First-principles data

Formula  Symmetry  Case  Functional  Remark  Average volume per atom [A^3/atom]  expt.
Ni12AlSi3  P4/mmm  -  PET-OMat-S (machine-learned potential)  -  10.8  -
Ti3S4SeTe  P3m1  -  GFN1-xTB (tight binding)  doubtful: it relaxed to a cell whose proportions differ from the given one's by over 8%  17.9  -
Hf5In11  P4mm  -  MACE-MPA-0 (machine-learned potential)  -  22.1  -
Ga2Al5P7  R3m  -  HSE06 hybrid DFT  -  20.4  -
RbBr3  R-3m  -  r2SCAN meta-GGA  -  52.6  -
MgP2O6  C2/m  -  DFT (PBEsol)  -  11.4  -
C10H10Br2O2  Cc  under 2 GPa  rVV10  -  9.7  C10H10Br2O2 (Cc) at ambient pressure: volume = 11.84 Å³/atom (295 K, diffraction)
Mg4Pt2PdAu  R-3m  -  DFT-LDA  -  15.4  -
Hf3Ir2PdZnIn2  Amm2  -  MACE-MPA-0 (machine-learned potential)  -  18.3  -
HgCd3S2Se2  R3m  -  PET-OMat-S (machine-learned potential)  -  28.2  -
NbB12  Fm-3m  -  PET-OMat-S (machine-learned potential)  -  7.6  -
rhodplumsite (Rh3Pb2S2)  -  biaxially strained by +1.6% in the (0001) plane  optB88-vdW  -  20.3  -
orthorhombic La2CuO4  -  -  DFT (PBEsol)  -  13.3  volume = 13.58 Å³/atom (diffraction)
Zr4FeNiSb2  Pm  -  MACE-MPA-0 (machine-learned potential)  -  19.7  -
Na5InF8  R-3m  C2/m before relaxation  DFT (PBEsol)  -  15.0  -
TaCoAg  Cmcm  under uniaxial strain of +0.8% in the [010] direction  r2SCAN meta-GGA  -  15.4  -
VS  Pnma  -  DFT (PBEsol)  -  13.1  volume = 14.11 Å³/atom (diffraction)
C15 UIr2  -  -  SevenNet-l3i5 (machine-learned potential)  -  17.8  volume = 17.64 Å³/atom (diffraction)
Hf3ZrFe4  P4/mmm  -  r2SCAN meta-GGA  -  15.3  -
PdV2S2Se4  C2/m  -  r2SCAN+D3(BJ)  -  19.1  -
TiCoNiCu  Pmmm  -  EAM (force field)  doubtful: it relaxed to a cell whose proportions differ from the given one's by over 8%  12.6  -
Mg4Au3In  R-3m  -  BLYP  -  19.9  -
HgZn4S3Se2  Imm2  -  HSE06 hybrid DFT  -  22.3  -
KAgGe2H6  Pm  -  r2SCAN+rVV10  -  16.4  -